[DFT (PBE)] SbAgSn2Al2 [P-6m2], at 1.5 GPa: calculated band gap = 0.00 eV
[revPBE+D3] ZnMgO₂ [#160], -2.4% (0001) biaxial strain: calculated band gap = 1.88 eV; vs experiment: Mg0.5Zn0.5O (alloy): band gap 4.5 eV (film)
[r²SCAN+D3(BJ)] PtHfS₄ [#10], (100) in-plane biaxial strain of +1.5%, no out-of-plane cell relaxation: hole mass (harmonic mean over directions) = 0.763 m_e, energy relative to the unstrained cell = 4.612 meV/atom, mean in-plane stress, positive in tension = 2.467 GPa
[PBEsol0] Pb2TiSnO6 [P4mm]: calculated band gap = 2.94 eV
[DFT (PBE)] rock salt titanium carbide, +1% (111) biaxial strain: lowest optical phonon at the zone centre (negative if imaginary) = 486.9 cm⁻¹
[DFT (PBEsol)] GaScYN₃ [#44], -3% (001) biaxial strain: electron effective mass = 0.34 electron masses
[DFT (LDA)] paraelectric SbSI [Pnma], +2.4% uniaxial strain along [010], other dimensions held: electron effective mass = 0.30 electron masses
[DFT (LDA)] Y6InGaN8 [C2/m]: formation energy = -1.59 eV per atom
[PET-MAD-S 1.6 (machine-learned potential)] rhombohedral GeSe [R3m], +2% biaxial strain in the (0001) plane, other dimensions held (remark: doubtful: it relaxed to a cell whose proportions differ from the given one's by over 8%; without LO-TO splitting): highest zone-center phonon = 170 cm⁻¹; vs experiment: unstrained GeSe (gamma, hexagonal layered, P63mc): highest zone-centre phonon 269 cm⁻¹ (Raman spectroscopy)
[r²SCANh] Ba2TiSnO6 [P4/mmm], +2% biaxial strain in the (001) plane: calculated band gap = 2.99 eV
[MACE-MPA-0 (machine-learned potential)] Sn₂GeSiS₈ [#35]: volume = 21.7 Å³ per atom
[DFT (PBE)] Sc2InN3 [P-3m1] (remark: doubtful: it includes the strain energy of another functional's geometry): formation energy = -1.13 eV per atom
[PBE+SOC] B1 barium sulfide: longitudinal speed of sound in a polycrystal = 4.261 km/s, transverse speed of sound in a polycrystal = 2.439 km/s, elastic Debye temperature = 250.2 K
[DFT (PBE)] ScTe₂Sb₃Se [#160], -2% (101̄0) biaxial strain: volume = 28.9 Å³ per atom
[PET-MAD-S 1.6 (machine-learned potential)] GaAlP₂ [#156], +1% (0001) biaxial strain: energy relative to the unstrained cell = 2.372 meV/atom, mean in-plane stress, positive in tension = 1.835 GPa
[CHGNet 0.3.0 (machine-learned potential)] TiBiSc2O6 [R3]: elastic constant C44 = 36.57 GPa, Poisson's ratio (Hill average) = 0.374, longitudinal speed of sound in a polycrystal = 5.433 km/s, transverse speed of sound in a polycrystal = 2.438 km/s, elastic Debye temperature = 350.9 K
[DFT (PBEsol)] Sn₃SiGe₄ [#8], +1% (001) biaxial strain: volume = 27.0 Å³ per atom
[DFT (PBE)] δ3-molybdenum mononitride, [0001] axis strained by +3.6%, remaining dimensions unchanged: calculated band gap = 0.00 eV; vs experiment: unstrained MoN (hexagonal, ordered, P63mc): band gap 0 eV (a metal, no gap)
[DFT (r2SCAN)] CrVCl₆, free-standing 2D crystal, uniaxially strained in-plane by -0.5%, normal to a shortest lattice vector: magnetic moment = 0.62 μB per atom
[r²SCAN+rVV10] Ga₈P₅As₃ [#6]: electron effective mass = 0.17 electron masses
[DFT (PBEsol)] wurtzite CdTe [P63mc], +1.6% biaxial strain in the (0001) plane, other dimensions held (remark: without LO-TO splitting): highest zone-center phonon = 139 cm⁻¹; vs experiment: unstrained CdTe (F-43m): highest zone-centre phonon 141 cm⁻¹ (Raman scattering)
[SevenNet-l3i5 (machine-learned potential)] TiZrSn₂O₆ [#25]: lowest optical phonon at the zone centre (negative if imaginary) = -115.7 cm⁻¹
[LAK] PbGe [P63mc]: volume = 34.6 Å³ per atom
[DFT (PBEsol)] Co₂SrP₂ [#139], [001] axis strained uniaxially by +0.8%: lattice constant a = 3.709 Å, lattice constant c = 11.54 Å, density = 5.596 g/cm³, mean distance to the nearest neighbour = 2.378 Å, shortest distance from Co to its first shell of neighbours = 2.188 Å, longest distance from Co to its first shell of neighbours = 2.188 Å; vs experiment: unstrained Co2SrP2 (ThCr2Si2 type, I4/mmm): a = 3.794, c = 11.61 Å
[DFT (PBEsol)] siderite (FeCO3) [R-3c] (remark: not the ground state): largest spin moment on one atom = 3.450 μB; vs experiment: ordered moment 5 μB (calcite type, for Fe, neutron diffraction)
[DFT (PBEsol)] LaAs₃O₉ [#20]: volume = 15.5 Å³ per atom
[DFT (LDA)] AlGaIn₂O₆ [#187]: hole mass (harmonic mean over directions) = 1.835 m_e
[PBE+U] ReGdSr₂O₆ [#225]: magnetic moment = 0.90 μB per atom
[SevenNet-0 (machine-learned potential)] LuScO₃ [#156] (remark: without LO-TO splitting): highest zone-center phonon = 550 cm⁻¹
[optB88-vdW] zirconium tetrachloride [#13] (remark: doubtful): electron effective mass = 2.82 electron masses
[DFT (PBEsol)] InGaN2 [P-4m2]: shear modulus (Hill average) = 73.93 GPa, Young's modulus (Hill average) = 192.0 GPa, elastic constant C11 = 282.5 GPa, elastic constant C12 = 60.42 GPa, elastic constant C13 = 130.3 GPa
[DFT (PBE)] WReO6 [P4/mmm]: density of states within about 0.2 eV of the Fermi level = 0.170 states/eV per atom